DFT results

crystal  symmetry  case  method  result  lab value
ordered In0.75Ga0.25Se0.5S0.5  R3m, no. 160  +3% uniaxial strain along [11-20]  r2SCAN+D3(BJ)  unit-cell parameter a 3.879 Å; cell length c 48.81 Å; calculated density 4.891 g cm⁻³; mean NN distance 2.536 Å; smallest first-neighbour distance of indium 2.522 Å; longest In bond length in the first coordination shell 2.786 Å  -
TiAs2S6  R3, no. 146  -  HSE06+D3  unit-cell parameter a 6.189 Å; cell length c 19.89 Å; calculated density 2.946 g cm⁻³; mean NN distance 2.192 Å; smallest first-neighbour distance of arsenic 2.161 Å; longest As bond length in the first coordination shell 2.346 Å  -
MnCoNi4  Pmm2, no. 25  -  r2SCAN  unit-cell parameter a 2.537 Å; unit cell dimension b 3.470 Å; calculated density 8.684 g cm⁻³; mean NN distance 2.466 Å; average distance from Mn to its 12 nearest neighbors 2.535 Å  -
LaPt5  Cmmm, no. 65  -  PBEsol  unit-cell parameter a 5.378 Å; unit cell dimension b 9.308 Å; cell length c 4.375 Å; calculated density 16.90 g cm⁻³; mean NN distance 2.752 Å; average distance from La to its 18 nearest neighbors 3.345 Å  -
V3Cu2  I4/mmm, no. 139  -  r2SCAN  unit-cell parameter a 3.011 Å; cell length c 13.84 Å; calculated density 7.411 g cm⁻³; mean NN distance 2.517 Å  -
TiCu2Ge  P4/mmm, no. 123  -  r2SCAN  unit-cell parameter a 3.686 Å; cell length c 4.001 Å; calculated density 7.560 g cm⁻³; mean NN distance 2.607 Å  -
Ni2B  I4/mcm  -2% biaxial strain in the (001) plane  r2SCAN  unit-cell parameter a 4.829 Å; cell length c 4.295 Å; calculated density 8.503 g cm⁻³; mean NN distance 2.088 Å; smallest first-neighbour distance of boron 2.088 Å; longest B bond length in the first coordination shell 2.147 Å  unstrained Ni2B (C16, I4/mcm): a = 4.991, c = 4.247 Å; unstrained Ni2B (tetragonal, I4/mcm): density = 8.05 g/cm³ (theoretical density from lattice)
Cu2CdGeSSe3  Cm, no. 8  at 1 GPa  r2SCAN  unit-cell parameter a 8.018 Å; unit cell dimension b 8.040 Å; cell length c 6.725 Å; calculated density 5.510 g cm⁻³; mean NN distance 2.345 Å; smallest first-neighbour distance of sulfur 2.256 Å  -
ordered Hg0.5Zn0.5SnTe2  C2/m, no. 12  -  PBEsol  unit-cell parameter a 14.11 Å; unit cell dimension b 4.249 Å; cell length c 7.494 Å; calculated density 7.632 g cm⁻³; mean NN distance 2.939 Å; β (conventional cell) 100.9 degrees  -
GaAl2P2Sb  I-4m2, no. 119  at 2 GPa  r2SCAN  unit-cell parameter a 3.992 Å; cell length c 17.00 Å; calculated density 3.768 g cm⁻³; mean NN distance 2.416 Å; smallest first-neighbour distance of aluminum 2.380 Å; longest Al bond length in the first coordination shell 2.585 Å  -
KLi2P  R3m, no. 160  -  r2SCAN  unit-cell parameter a 4.332 Å; cell length c 17.37 Å; calculated density 1.481 g cm⁻³; mean NN distance 2.629 Å  -
LaNiSb2  P4/nmm  +1% biaxial strain in the (110) plane  r2SCAN  unit-cell parameter a 4.427 Å; cell length c 10.18 Å; calculated density 7.341 g cm⁻³; mean NN distance 2.875 Å; smallest first-neighbour distance of lanthanum 3.314 Å; longest La bond length in the first coordination shell 3.715 Å  -
Sc3As2S  P-3m1, no. 164  -  r2SCAN  unit-cell parameter a 3.815 Å; cell length c 9.331 Å; calculated density 4.473 g cm⁻³; mean NN distance 2.689 Å  -
CaRhN  P42/mmc, no. 131  -  r2SCAN  unit-cell parameter a 3.738 Å; cell length c 6.920 Å; calculated density 5.393 g cm⁻³; mean NN distance 2.095 Å; average distance from Ca to its 4 nearest neighbors 2.547 Å  -
GaNbO4  C2/m, no. 12  +1.5% biaxial strain in the (010) plane  HSE06  unit-cell parameter a 12.67 Å; unit cell dimension b 3.738 Å; cell length c 6.704 Å; calculated density 4.980 g cm⁻³; mean NN distance 1.880 Å; smallest first-neighbour distance of gallium 1.922 Å  GaNbO4 (C2/m): a = 12.66, b = 3.792, c = 6.615 Å (diffraction, on the paper's own axes)
ordered In0.25Ga0.75Sb0.25As0.75  Amm2, no. 38  at 1 GPa  r2SCAN  unit-cell parameter a 4.141 Å; unit cell dimension b 8.300 Å; cell length c 11.75 Å; calculated density 5.516 g cm⁻³; mean NN distance 2.483 Å; smallest first-neighbour distance of gallium 2.438 Å  -
chalcopyrite CdGeAs2  -  -3% uniaxial strain along [110]  r2SCAN  unit-cell parameter a 5.894 Å; cell length c 11.49 Å; calculated density 5.575 g cm⁻³; mean NN distance 2.479 Å; smallest first-neighbour distance of arsenic 2.432 Å; longest As bond length in the first coordination shell 2.639 Å  unstrained CdGeAs2 (I-42d): a = 5.946, c = 11.213 Å; unstrained CdGeAs2 (chalcopyrite, I-42d): density = 5.6 g/cm³ (pycnometric)
MgHg4STe4  I-4m2  -0.75% biaxial strain in the (001) plane  r2SCAN  unit-cell parameter a 4.534 Å; cell length c 32.08 Å; calculated density 6.896 g cm⁻³; mean NN distance 2.753 Å; smallest first-neighbour distance of tellurium 2.785 Å; longest Te bond length in the first coordination shell 2.838 Å  -
ordered Cd0.2Zn0.8Te  P3m1, no. 156  -1% biaxial strain in the (0001) plane  r2SCAN  unit-cell parameter a 4.325 Å; cell length c 36.34 Å; calculated density 5.708 g cm⁻³; mean NN distance 2.660 Å; smallest first-neighbour distance of cadmium 2.770 Å; longest Cd bond length in the first coordination shell 2.814 Å  -
β-BaHfP2O8  -  -0.75% biaxial strain in the (0001) plane  r2SCAN  unit-cell parameter a 5.224 Å; cell length c 7.562 Å; calculated density 4.700 g cm⁻³; mean NN distance 1.687 Å; smallest first-neighbour distance of phosphorus 1.505 Å; longest P bond length in the first coordination shell 1.539 Å  -
rock-salt SrSe  Fm-3m  -  PBEsol  unit-cell parameter a 6.197 Å; calculated density 4.651 g cm⁻³; mean NN distance 3.098 Å; average distance from Sr to its 6 nearest neighbors 3.098 Å  a = 6.23 Å (cF8), density = 4.54 g/cm³
AgZnInSe3  P1, no. 1  -  r2SCAN  unit-cell parameter a 4.155 Å; unit cell dimension b 6.018 Å; cell length c 7.268 Å; calculated density 5.550 g cm⁻³; mean NN distance 2.500 Å; average distance from In to its 4 nearest neighbors 2.608 Å  -
rocksalt GaTe  Fm-3m, no. 225  -  r2SCAN  unit-cell parameter a 5.860 Å; calculated density 6.512 g cm⁻³; mean NN distance 2.930 Å  GaTe (monoclinic, C2/m): density = 5.44 g/cm³
rutile MoO2  P42/mnm  -  PBEsol  unit-cell parameter a 4.619 Å; cell length c 3.158 Å; calculated density 6.307 g cm⁻³; mean NN distance 1.992 Å  a = 4.847, c = 2.814 Å (diffraction); MoO2 (monoclinic, P21/c): density = 6.34 g/cm³
ScNiF6  R-3  at 3 GPa  r2SCAN  unit-cell parameter a 4.895 Å; cell length c 13.58 Å; calculated density 3.846 g cm⁻³; mean NN distance 1.901 Å; smallest first-neighbour distance of scandium 2.012 Å; longest Sc bond length in the first coordination shell 2.012 Å  -
Cs2SrF4  I4/mmm  at 1 GPa  HSE06  unit-cell parameter a 4.719 Å; cell length c 14.87 Å; calculated density 4.306 g cm⁻³; mean NN distance 2.503 Å; smallest first-neighbour distance of fluorine 2.360 Å; longest F bond length in the first coordination shell 2.395 Å  -
VPt  P4/mmm  -1% biaxial strain in the (001) plane  r2SCAN  unit-cell parameter a 2.658 Å; cell length c 3.913 Å; calculated density 14.78 g cm⁻³; mean NN distance 2.658 Å; smallest first-neighbour distance of platinum 2.658 Å; longest Pt bond length in the first coordination shell 2.713 Å  unstrained VPt (P4/mmm): a = 2.694, c = 3.88 Å (diffraction)
NiAu2Zn  Pmmm, no. 47  -  r2SCAN  unit-cell parameter a 2.899 Å; unit cell dimension b 3.507 Å; cell length c 5.776 Å; calculated density 14.65 g cm⁻³; mean NN distance 2.686 Å  -
Cs4AuBr2Cl  P2/m  -  r2SCAN  unit-cell parameter a 8.851 Å; unit cell dimension b 5.103 Å; cell length c 8.862 Å; calculated density 4.063 g cm⁻³; mean NN distance 3.584 Å; β (conventional cell) 109.4 degrees  -
NiRhF6  R-3, no. 148  -2.4% biaxial strain in the (0001) plane  r2SCAN  unit-cell parameter a 4.798 Å; cell length c 13.73 Å; calculated density 5.016 g cm⁻³; mean NN distance 1.930 Å; smallest first-neighbour distance of fluorine 1.926 Å; longest F bond length in the first coordination shell 1.960 Å  -
CoTe5  P2/m  at 2 GPa  PBEsol  unit-cell parameter a 3.829 Å; unit cell dimension b 5.834 Å; cell length c 7.281 Å; calculated density 7.338 g cm⁻³; mean NN distance 2.737 Å; smallest first-neighbour distance of tellurium 2.512 Å  -
SrHfV2O8  P-3m1  -  r2SCAN  unit-cell parameter a 5.598 Å; cell length c 6.880 Å; calculated density 4.411 g cm⁻³; mean NN distance 1.803 Å  -